## Ca3AsSb in Pm-3m
WC results
calculated electronic band gap: 0.4 eV

## zinc-blende SiGe in F-43m
HSEsol results
calculated electronic band gap: 1.1 eV
experimental value: Si0.5Ge0.5 (alloy, amorphous): optical gap = 1.45 eV (film, hydrogenated a-Si,Ge:H, about 50 at.% Ge, glow discharge, Tauc plot)

## Mo3SeS5 in Cm, sheet, 1 layer
PBE+D3(BJ) results
calculated electronic band gap: 1.7 eV

## FeB-type TiSi in Pnma, (100) face, slab thickness = 9.8 Å
GGA-PBE results
calculated electronic band gap: 0.0 eV
experimental value: bulk TiSi (Pnma): band gap = 0 eV (metallic, no gap)

## scandium indium nitride (Sc3In2N5) in C2/m, (110) face, slab thickness = 9.1 Å
GGA-PBE results
calculated electronic band gap: 0.7 eV

## CdZnAlGa3O8 in R3m
PBE0@PBE results
calculated electronic band gap: 4.6 eV

## Al2SiO5 in Cmcm
HSE06@PBE results
calculated electronic band gap: 7.5 eV
experimental value: Al2SiO5 (Pnma): band gap = 9.1 eV (single crystal, XPS valence edge plus core-level electron energy loss onset)

## magnesium zinc oxide (MgZnO2) in P3m1, (11-20) face, slab thickness = 9.9 Å
r2SCAN+rVV10 results
calculated electronic band gap: 2.5 eV
experimental value: Mg0.5Zn0.5O (alloy): band gap = 4.5 eV (film, metastable solid solution)